[B1WC] LiNaSO4 (I-4, tetragonal): calculated smallest direct gap = 7.554 eV
[SevenNet-0 (machine-learned potential)] YbPd2Pt (P4/mmm, tetragonal), (001) plane strained biaxially by +0.8%: volume = 17.1 Å³/atom
[DFT (PBEsol)] Sr2TeSeV4O16 (C2/m, monoclinic), at 4.5 GPa: hole mass (harmonic mean over directions) = 1.965 m_e
[WC] CsCl-type TiRu, uniaxial strain ε = -1% along [111]: volume = 14.2 Å³/atom [lab value: unstrained TiRu (Pm-3m): volume = 14.42 Å³/atom (diffraction)]
[hybrid DFT (HSE06)] Rh2Pt2Cu3 (C2/m, monoclinic): formation energy = -0.05 eV/atom
[DFT (PBEsol)] SnGe2C3Si2 (P1, triclinic), (001) plane strained biaxially by +2.4%: energy relative to the unstrained cell = 11.82 meV/atom, mean in-plane stress, positive in tension = 5.448 GPa
[DFT (PBEsol)] PbSbAsO6 (P312) (remark: without LO-TO splitting): highest zone-center phonon = 671 cm-1
[DFT (PBEsol)] Cr4C3O (Cmmm, orthorhombic): magnetic moment = 0.60 μB/atom
[PET-OMAD-S (machine-learned potential)] BaAg2HfSe4 (I222, orthorhombic): bulk modulus = 35 GPa
[DFT (PBEsol)] Cu2NiSn (R3m), at 5 GPa: volume = 12.9 Å³/atom [lab value: Cu2NiSn (Fm-3m) at ambient pressure: volume = 13.26 Å³/atom (diffraction)]
[DFT (r2SCAN)] Cs2WBr6 (Fm-3m, cubic): Poisson's ratio (Hill average) = 0.278, longitudinal speed of sound in a polycrystal = 2.058 km/s, transverse speed of sound in a polycrystal = 1.142 km/s, elastic Debye temperature = 116.2 K
[SG4] Pt5AgSi (P4/mmm, tetragonal): volume = 15.3 Å³/atom
[DFT (r2SCAN)] TiSiO4 (I4_1/a, tetragonal), uniaxial strain ε = +3% along [110]: lattice constant c = 10.11 Å, density = 4.330 g/cm³, mean distance to the nearest neighbour = 1.712 Å, shortest distance from Si to its first shell of neighbours = 1.654 Å, longest distance from Si to its first shell of neighbours = 1.667 Å, mean transverse strain = -1.063 %
[PBEsol+SOC] Mg2Sc2Au (I4/mmm, tetragonal): density of states within about 0.2 eV of the Fermi level = 0.981 states/eV per atom
[DFT (r2SCAN)] Ta2NiAs (P2_1/m, monoclinic), (100) plane strained biaxially by -1%: volume = 15.1 Å³/atom
[DFT (r2SCAN)] Pt5Al6 (Immm, orthorhombic): formation energy = -1.01 eV/atom
[DFT-LDA] AgCu8 (C2/m, monoclinic) (remark: doubtful: it includes the strain energy of another functional's geometry): formation energy = 0.07 eV/atom
[DFT (r2SCAN)] Sb3Al2P4As (R3m, rhombohedral): formation energy = -0.09 eV/atom
[mBEEF] IrPt2AgAl4 (Pmmm, orthorhombic) (remark: doubtful: it includes the strain energy of another functional's geometry): formation energy = -0.85 eV/atom
[hybrid DFT (HSE06)] CoRuCu10 (Pm) (remark: doubtful): largest spin moment on one atom = 1.999 μB
[MS0] FePSe (Immm, orthorhombic), with the lattice vectors of TiPSe: density of states within about 0.2 eV of the Fermi level = 0.741 states/eV per atom, spin polarisation near the Fermi level = -15.71 %, largest spin moment on one atom = 2.524 μB
[DFT (PBEsol)] In3Ga4P4As3 (R3m, rhombohedral): volume = 23.5 Å³/atom
[GFN1-xTB (tight binding)] Pb3MgSe4 (R-3m, rhombohedral), uniaxial strain ∥ [1-100]: +1.5%, transverse dimensions constant: energy relative to the unstrained cell = 1.906 meV/atom, uniaxial stress, positive in tension = 1.634 GPa
[MACE-MPA-0 (machine-learned potential)] Fe2Co (I4/mmm, tetragonal): shear modulus (Hill average) = 105.5 GPa, Young's modulus (Hill average) = 272.9 GPa, Poisson's ratio (Hill average) = 0.294, longitudinal speed of sound in a polycrystal = 6.692 km/s, transverse speed of sound in a polycrystal = 3.617 km/s, elastic Debye temperature = 529.2 K
[DFT (r2SCAN)] ScRuIn5 (P4/mmm, tetragonal): bulk modulus = 83 GPa
[HSE06+BSE] CF4 phase II, at 2 GPa: binding energy of the lowest direct exciton = 3.377 eV, energy of the lowest bright exciton = 9.933 eV, refractive index at 589 nm with excitons = 1.380
[hybrid DFT (HSE06)] TaIr2 (Fd-3m, cubic) (remark: doubtful: it includes the strain energy of another functional's geometry): formation energy = -0.27 eV/atom
[SevenNet-l3i5 (machine-learned potential)] BaSr2MgTe4 (P-1, triclinic): transverse speed of sound in a polycrystal = 1.741 km/s, elastic Debye temperature = 174.4 K
[hybrid DFT (HSE06)] LaPdPtGe2 (I-4m2): formation energy = -1.02 eV/atom
[DFT-LDA] NaIrS2 (P-3m1, trigonal): formation energy = -0.85 eV/atom
[GAM] TiTa7 (P4/mmm): density of states within about 0.2 eV of the Fermi level = 1.502 states/eV per atom
[DFT-LDA] Ir2Co7Ni (P3m1, trigonal): density of states within about 0.2 eV of the Fermi level = 1.176 states/eV per atom, spin polarisation near the Fermi level = -11.21 %, largest spin moment on one atom = 1.618 μB